DFT (LDA) run on In3AlPAs3 [Pmm2], at 2 GPa (remark: without LO-TO splitting) finished: highest-frequency Γ mode without LO–TO splitting = 403 cm⁻¹
HSEsol+SOC run on ZnSc2Mg [P4mm] finished: DOS near EF (about ±0.2 eV) = 0.605 states/eV per atom, average vF = 4.613 10⁵ m/s
DFT-PBEsol run on Ca2Zn2GeSn [P-6m2] finished: K0 = 48 GPa
HSE12s run on InPtRhTi [I-4m2] finished: calculated band gap = 0.00 eV
AM05 run on LiSr2AgO4 [P4/mmm], -1.5% uniaxial strain along [001] finished: calculated smallest direct gap = 0.615 eV
ωB97X run on Si2GeSn [Fmm2], at 1 GPa finished: calculated smallest direct gap = 4.958 eV
DFT-PBEsol run on GaCu2BTeSe3 [P1] (remark: doubtful) finished: low-frequency dielectric constant = 13.4
optPBE-vdW run on NiPt3Co4 [C222] finished: ΔEf = -0.05 eV/atom
HISS run on Ni2CoFe [P4/mmm] (remark: doubtful: it relaxed to a cell whose proportions differ from the given one's by over 8%) finished: calculated band gap = 0.00 eV
DFT (r2SCAN) run on CaAu2In [I4/mmm] finished: DOS near EF (about ±0.4 eV) = 0.352 states/eV per atom, maximum zone-centre phonon frequency ω_max of the modelled cell = 201.9 cm⁻¹
hybrid DFT (HSE06) run on GeSiO4 [Cmmm], +0.8% biaxial strain in the (010) plane finished: calculated band gap = 5.04 eV
DFT (r2SCAN) run on CdLi2I4 [P-42m], +2.4% biaxial strain in the (001) plane finished: low-frequency dielectric constant = 5.6
DFT (r2SCAN) run on NaBeSb [P-6m2] finished: volume = 23.7 Å³/atom [measured: NaBeSb (P63/mmc): volume = 23.10 Å³/atom (diffraction)]
DFT (r2SCAN) run on perovskite potassium tantalum oxide, +0.5% uniaxial strain along [110] finished: calculated smallest direct gap = 3.208 eV [measured: unstrained KTaO3 (Pm-3m): smallest direct gap = 4.35 eV (single crystal, spectroscopic ellipsometry)]
PBEsol+U run on MoCaN2 [P63/mmc] finished: volume = 11.0 Å³/atom
DFT-PBEsol run on Sn3Ir3Ru3In2Mg [Imm2] finished: DOS near EF (about ±0.4 eV) = 0.332 states/eV per atom, G_VRH = 84.60 GPa, VRH Young's modulus = 221.6 GPa, maximum zone-centre phonon frequency ω_max of the modelled cell = 286.8 cm⁻¹, ΔE_mix vs. F-43m MgRuIrSn and F-43m InRuIrSn = -22.10 meV per atom, Poisson's ratio from the Hill-averaged bulk and shear moduli = 0.309
r²SCAN+SOC run on ZrAu5Sb [P4/mmm] finished: volume = 20.3 Å³/atom
MACE-MPA-0 (machine-learned potential) run on Pt5SiP [P4/mmm] finished: volume = 15.2 Å³/atom
MACE-MPA-0 (machine-learned potential) run on Cu5Co [P4/mmm] finished: C44 = 83.65 GPa, Poisson's ratio from the Hill-averaged bulk and shear moduli = 0.332, aggregate compressional wave velocity VP = 4.856 km/s, transverse sound velocity vt of the polycrystalline aggregate = 2.434 km/s, θD from the mean sound velocity = 356.4 K
hybrid DFT (HSE06) run on AlRu3Ti2 [P4/mmm] finished: DOS near EF (about ±0.2 eV) = 0.362 states/eV per atom
DFT (LDA) run on Al2PAs [R-3m] (remark: without LO-TO splitting) finished: highest-frequency Γ mode without LO–TO splitting = 352 cm⁻¹
HISS run on PdCs2F3Cl [Amm2] finished: calculated smallest direct gap = 5.048 eV
DFT (r2SCAN) run on Mo4TaNb3 [P4/mmm] finished: volume = 16.7 Å³/atom
DFT (r2SCAN) run on Mo3WIr2Cu2 [C222] finished: ΔEf = 0.09 eV/atom
DFT-PBEsol run on Sr2MgSe3 [Immm] finished: aggregate compressional wave velocity VP = 4.406 km/s, transverse sound velocity vt of the polycrystalline aggregate = 2.529 km/s, θD from the mean sound velocity = 279.6 K
DD-r²SCANH run on AsN [C2/m] finished: calculated smallest direct gap = 3.203 eV
hybrid DFT (HSE06) run on scheelite-type strontium molybdate(VI) [I41/a] finished: calculated band gap = 5.26 eV
DFT-PBEsol run on GaCd2LiTe4 [I-42m] finished: K0 = 34 GPa
HISS run on B2PAs [I-42d], -3% uniaxial strain along [110] finished: calculated smallest direct gap = 2.077 eV
DFT-PBEsol run on ZnAu2MgBa [I-4m2] finished: C33 = 79.72 GPa, C44 = 25.83 GPa, polarization-averaged intraband plasma energy = 4.657 eV, in-plane Drude plasma frequency = 4.962 eV, bare c-axis plasma frequency ωp,c = 3.978 eV, ρ0λ averaged over transport directions = 16.64 10⁻¹⁶ Ω m²
WC run on HgSb2S4 [C2/m] finished: hole effective mass (harmonic mean over directions) = 0.765 m₀
DFT-PBEsol run on Sc4In2C [I4/mmm] finished: ΔEf = -0.48 eV/atom